Simulation summary

We ran r²SCAN on hexagonal Pd₆Ge₂Si in P6̄2c, No. 190 and found that its DOS near EF (about ±0.4 eV) is 0.224 states/eV per atom.

When orthorhombic PbRbI₂Br in Pmmm, No. 47 is calculated with r²SCAN, the volume per atom is 45.1 Å³/atom.

When Ba3Zr2NbO9 in P4/mmm is calculated with SevenNet-0 (machine-learned potential), the lowest ω_opt(Γ) (< 0 if imaginary) is 60.53 cm^-1.

We ran GGA-PBE on w-BN (-2.25% biaxial strain parallel to (0001)) and found that its energy difference ΔE with respect to the unstrained lattice is 22.07 meV/atom and its mean in-plane stress (negative in compression) is -26.22 GPa.

We ran GGA-PBE on In2BAlN4 in Cm (remark: without LO-TO splitting) and found that its highest optical phonon frequency at Γ is 769 cm^-1.

When Ta6RhPt in P4/mmm (on the lattice of W6RhPt) is calculated with GGA-PBEsol, the DOS near EF (about ±0.2 eV) is 0.921 states/eV per atom.

When orthorhombic VNbN₂ in Pmm2, No. 25 is calculated with GGA-PBEsol, the distance from N to its farthest first-shell neighbor is 2.173 Å.

When monoclinic Nb₂SnNiO₈ in C2/m, No. 12 is calculated with LDA (remark: doubtful), the electron effective mass is 3.86 mₑ.

We ran PET-OMat-S (machine-learned potential) on A-type Lu₂O₃ (+0.75% biaxial strain parallel to (0001)) (remark: without LO-TO splitting) and found that its highest optical phonon frequency at Γ is 515 cm^-1. As measured, unstrained Lu2O3 (Ia-3) has a highest zone-centre phonon of 612 cm⁻¹ (Raman).

We ran rSCAN on PbTe in Cmcm (remark: doubtful: it includes the strain energy of another functional's geometry) and found that its energy difference ΔE vs. the rock salt (B1) structure is 43.26 meV/atom.

We ran r²SCAN on CsCl-type RuTi and found that its DOS near EF (about ±0.2 eV) is 0.223 states/eV per atom and its average Fermi velocity is 7.471 10⁵ m/s.

We ran r2SCAN+rVV10 on hexagonal ZnPbS₂ in P6₃mc, No. 186 (constrained to the PbZnSe₂ lattice) and found that its computed energy band gap is 1.35 eV.

We ran MACE-MPA-0 (machine-learned potential) on trigonal ScInCu₂O₄ in P3̄m1, No. 164 and found that its volume per atom is 13.7 Å³/atom.

When monoclinic MoTaS₄ in Pm, No. 6 is calculated with PBE+D3(BJ), the E_f is -1.10 eV/atom.

We ran Stillinger-Weber (force field) on rhombohedral ordered Cd₀.₂Hg₀.₈S in R3m, No. 160 and found that its B0 is 67 GPa.

We ran GW (G0W0 from PBE) on zincblende SiC ((111)-plane biaxial strain: +2%, cell clamped out of plane) and found that its computed energy band gap is 2.03 eV. As measured, unstrained SiC (β (cubic, 3C), F-43m) has a band gap of 2.3 eV.